DFT results

Ta2WB6 [R-3m, no. 166]; DFT-HSE06; computed band gap E_g 0.00 eV
LuScTi4Co6 [I4/mmm, no. 139], at 5 GPa; DFT-PBEsol; total magnetic moment per atom 0.03 μB per atom
CaZn2Al2 [P4/nmm, no. 129]; r2SCAN+SOC (remark: doubtful); electronic density of states near the Fermi level (within about 0.2 eV) 0.307 states/eV per atom
Ag2TeI4 [I4/m, no. 87], -0.8% (100) biaxial strain; SOGGA11-X; computed direct band gap 4.048 eV
Ca2Rh3As [R-3m, no. 166]; DFT-HSE06; lowest zone-center optical phonon frequency (negative if imaginary) 96.71 cm-1
ErHBr2 [P63/mmc, no. 194]; DFT (LDA); electronic density of states near the Fermi level (within about 0.2 eV) 2.750 states/eV per atom; spin polarization near E_F -96.06 %; maximum local spin moment 2.735 μB
NbRhAu [I4mm, no. 107]; revTPSS; electronic density of states near the Fermi level (within about 0.2 eV) 0.657 states/eV per atom; ⟨v_F⟩ 3.360 10⁵ m/s
KB2BiO6 [R-3]; DFT-r2SCAN; ΔH_f -1.96 eV atom⁻¹
BaHfSb2O8 [C2/m, no. 12], with the lattice vectors of BaHfAs2O8; HISS; computed band gap E_g 5.17 eV
MoPt3 [P63/mmc, no. 194]; DFT-r2SCAN; lowest zone-center optical phonon frequency (negative if imaginary) 70.97 cm-1
Ge5SSeTe3 [Cm, no. 8], -1% (001) biaxial strain; DFT-HSE06; lattice strain perpendicular to the (001) planes 0.820 %
FrScO2 [I-42d, no. 122]; DFT-PBEsol (remark: without LO-TO splitting); ω_max(Γ) 751 cm-1
Ba2Te2SeS [P1, no. 1], +1.2% (001) biaxial strain; evGW0@r2SCAN; computed band gap E_g 2.08 eV
IrNiCuAl3 [P4mm, no. 99]; DFT-r2SCAN; cell volume per atom 12.7 Å³ per atom
Y3CuZrS7 [P63mc, no. 186]; DFT-r2SCAN (remark: doubtful); hole effective mass (harmonic mean over directions) 1.813 m_e
Te2SeSO8 [Cm, no. 8], +3% biaxial strain in (010), no Poisson relaxation; DFT-r2SCAN (remark: without LO-TO splitting); ω_max(Γ) 961 cm-1
AlNbO4 [I-4m2, no. 119], starting from the I-4m2 structure; DFT-HSE06 (remark: doubtful: it includes the strain energy of another functional's geometry); ΔH_f -2.92 eV atom⁻¹
EuC2 [I4/mmm, no. 139]; DFT-PBEsol (remark: without LO-TO splitting); ω_max(Γ) 1730 cm-1 [expt.: EuC2 (C2/c): highest zone-centre phonon 1837 cm⁻¹ (powder, Raman)]
HfZrV2Ge2 [I4mm, no. 107]; DFT-r2SCAN (remark: without LO-TO splitting); ω_max(Γ) 290 cm-1
IrAgCu2 [P4/mmm, no. 123], at 10 GPa; DFT-PBEsol; electronic density of states near the Fermi level (within about 0.2 eV) 0.872 states/eV per atom; ⟨v_F⟩ 3.585 10⁵ m/s
Mg2CuGaSe4 [I-42m]; DFT-HSE06; computed direct band gap 2.219 eV
Cu4BP [P4/mmm]; DFT-PBEsol; lowest zone-center optical phonon frequency (negative if imaginary) 112.5 cm-1; 300 K lattice-scattering resistivity in the basal plane 7.251 μΩ cm; phonon-limited electrical resistivity ρ_c at 300 K 9.887 μΩ cm; electron-phonon coupling strength λ 0.402; electronic MFP λ_e (T = 300 K) 9.311 nm
In2GaAl2P5 [R3m, no. 160]; GFN1-xTB (tight binding); lowest zone-center optical phonon frequency (negative if imaginary) 37.81 cm-1
SrAuH3 [R3m, no. 160]; DFT-r2SCAN; effective mass of electrons 0.33 m_e